Simulation summary

| Compound | Space group | Case | Functional | Theoretical band gap [eV] | experimental value |
|---|---|---|---|---|---|
| Ga2InLuO6 | P-3m1, #164 | - | GGA-PBE | 1.7 | - |
| ordered Sc0.5Al0.5N | P4/mmm, #123 | -1% biaxial strain in the (001) plane | GW (G0W0@PBE) | 1.7 | - |
| YTaO4 (yttrium orthotantalate) | P-4m2, #115 | - | RPBE | 2.4 | YTaO4 (P2/c): optical gap = 5.1 eV (at an unstated temperature, from absorption and luminescence, on a powder) |
| monoclinic zirconium(IV) oxide | - | - | GGA-PBEsol | 3.6 | band gap = 5.83 eV (monoclinic, direct) |
| La2O2Se (lanthanum oxyselenide) | P-3m1, #164 | +1% uniaxial strain along [0001] | optB88-vdW | 2.2 | - |
| ordered KCl0.5I0.5 | P4/mmm, #123 | at 1 GPa | r²SCAN | 4.1 | - |
| CuAu-type In0.5Ga0.5P | - | +1.5% uniaxial strain along [110] | PBE+D3(BJ) | 0.9 | unstrained In0.5Ga0.5P (phase not stated): band gap = 1.8 eV |
| NaYF4 (sodium yttrium tetrafluoride) | R-3m, #166 | +0.5% uniaxial strain along [0001] | GW (G0W0@PBE) | 10.2 | - |